{"compound": "CsAgSnCl6", "space_group": "P312", "system": "(11-20) surface, 6.8 Å film", "method": "HSEsol", "calculated smallest direct gap [eV]": 2.849}
{"compound": "Tl2ZnF4(100) surface", "space_group": "I4/mmm", "system": "4.1 Å film", "method": "HSE06 hybrid DFT", "calculated smallest direct gap [eV]": 5.773}
{"compound": "RbBaBr3", "space_group": "Pmmn", "system": "(100) surface, 7.3 Å film", "method": "DFT-LDA", "calculated smallest direct gap [eV]": 3.632}
{"compound": "ordered W0.5Mo0.5O3", "space_group": "Pm", "system": "isolated sheet, 2 layers", "method": "HSE06@PBE", "calculated smallest direct gap [eV]": 3.374}
{"compound": "HfSnPtSe6", "space_group": "Cm", "system": "isolated sheet, 1 layer", "method": "HSEsol", "calculated smallest direct gap [eV]": 1.833}
{"compound": "silicon(IV) selenide", "space_group": "P-4m2", "system": "isolated sheet, 2 layers", "method": "LDA+SOC", "calculated smallest direct gap [eV]": 1.150}
{"compound": "ordered PbS0.5Se0.5(001) surface", "space_group": "P4/nmm", "system": "12.3 Å film", "expt.": "bulk PbS0.5Se0.5 (alloy, Fm-3m): band gap = 0.33 eV (300 K)", "method": "HSE06 hybrid DFT", "calculated smallest direct gap [eV]": 1.565}
{"compound": "BiSF", "space_group": "Pnma", "system": "isolated sheet, 1 layer", "method": "HSE06+D3(BJ)", "calculated smallest direct gap [eV]": 2.957}
{"compound": "BaNCOI", "space_group": "Pnma", "method": "HSE06 hybrid DFT", "calculated smallest direct gap [eV]": 5.655}
{"compound": "KLiZnO2(110) surface", "space_group": "C2/m", "system": "9.4 Å film", "method": "DFT (PBEsol)", "calculated smallest direct gap [eV]": 1.858}
{"compound": "CaOCl", "space_group": "C2/m", "system": "isolated sheet, 3 layers", "method": "HSE06+D3", "calculated smallest direct gap [eV]": 5.441, "hole mass (harmonic mean over directions) [m_e]": 1.644}
{"compound": "BiSbS3", "space_group": "C2/m", "system": "isolated sheet, 1 layer", "method": "vdW-DF2", "calculated smallest direct gap [eV]": 1.310}
{"compound": "BeCN2", "system": "(100)-oriented film, about 9 Å thick (on the ordered crystal's own axes)", "method": "r2SCAN meta-GGA", "calculated smallest direct gap [eV]": 4.622}
{"compound": "CaSn2Se3(010) surface", "space_group": "C2/m", "system": "19.0 Å film", "method": "DFT (PBEsol)", "calculated smallest direct gap [eV]": 0.225}
{"compound": "ordered Sn0.2Ge0.8S0.4Te0.6(11-20) surface", "space_group": "R3m", "system": "8.1 Å film", "method": "DFT (PBEsol)", "calculated smallest direct gap [eV]": 0.794}
{"compound": "BaBi2O4", "space_group": "R-3m", "system": "isolated sheet, 1 layer", "method": "HISS", "calculated smallest direct gap [eV]": 4.713, "hole mass (harmonic mean over directions) [m_e]": 0.648}
{"compound": "InAlSe3", "space_group": "R3m", "system": "isolated sheet, 1 layer", "method": "HSEsol", "calculated smallest direct gap [eV]": 1.637, "hole mass (harmonic mean over directions) [m_e]": 0.571}
{"compound": "BaPdS2", "system": "(110)-oriented film, about 11 Å thick, with Ca for the outermost Ba", "method": "DFT (PBEsol)", "calculated smallest direct gap [eV]": 0.602}
{"compound": "Sr2SnI6", "space_group": "C2/m", "method": "optB86b-vdW", "calculated smallest direct gap [eV]": 2.555}
{"compound": "Th2N2S(11-20) surface", "space_group": "P-3m1", "system": "4.0 Å film", "method": "HSE06 hybrid DFT", "calculated smallest direct gap [eV]": 2.395}
{"compound": "MoSSe", "space_group": "Pmma", "method": "HSE06+D3", "calculated smallest direct gap [eV]": 1.846}
{"compound": "Bi3InTe6", "space_group": "Cmc21", "method": "HISS", "calculated smallest direct gap [eV]": 0.781}
{"compound": "Cs3RbNa2As2", "space_group": "P3m1", "system": "(11-20) surface, 10.8 Å film", "method": "HSE06 hybrid DFT", "calculated smallest direct gap [eV]": 0.621}
{"compound": "ordered Ba0.8Ca0.2Te", "system": "(11-20)-oriented film, about 10 Å thick ({110} on the underlying cubic axes), with Pb for the outermost Ba", "method": "HSE06 hybrid DFT", "calculated smallest direct gap [eV]": 1.458}